Calculated properties

Compound	Symmetry	System	observed	Functional	Remark	Result
trigonal Pd9CdIn2	P-3m1	-	-	HSE06	without LO-TO splitting	highest Γ-point phonon frequency 193 cm^-1
tetragonal Cs2MnCl4Br2	I4/mmm	-	-	HSE06	without LO-TO splitting	highest Γ-point phonon frequency 348 cm^-1
hexagonal TaN	P-62m	+1.6% biaxial strain in the (0001) plane	unstrained TaN (ε, hexagonal, P-62m): band gap = 0 eV (a metal, no gap)	TM	-	computed bandgap 0.0 eV
CdBi2HfO6	R3	-	-	r2SCAN	-	cell volume per atom 15 Å³ per atom
rhombohedral CaCu3	R-3m	-	-	HSE06	-	computed bandgap 0.0 eV
Cu3Au-type NbIr3	-	+2% uniaxial strain along [110]	unstrained NbIr3 (Pm-3m): volume = 14.72 Å³/atom (diffraction)	r²SCAN+D3(BJ)-ATM	-	cell volume per atom 15 Å³ per atom
hexagonal CaCuAl	P-62m	-	-	OFR2	-	DOS within ~0.2 eV of E_F 0.547 states/eV per atom
cubic BaFeO3	-	at 1.5 GPa	-	sX-LDA	-	maximum local spin moment 4.433 μ_B
CdCN2	R-3m	-	-	PBEsol	-	mean electronic dielectric constant ε_∞ 4.618; isotropically averaged refractive index n(λ → ∞) 2.149; n_e − n_o 0.739
tetragonal CaSiO2S	P4mm	-	-	DD-RSH-CAM	-	computed bandgap 3.1 eV
tetragonal TiAlN2	P4/mmm	-	-	SCAN	doubtful: it includes the strain energy of another functional's geometry	mixing energy relative to AlN and TiN in the Fm-3m structure 183.0 meV per atom
orthorhombic ordered Ta0.75Nb0.25N	Pmm2	-	-	PBEsol	-	lowest zone-center optical phonon frequency (negative if imaginary) 157.7 cm^-1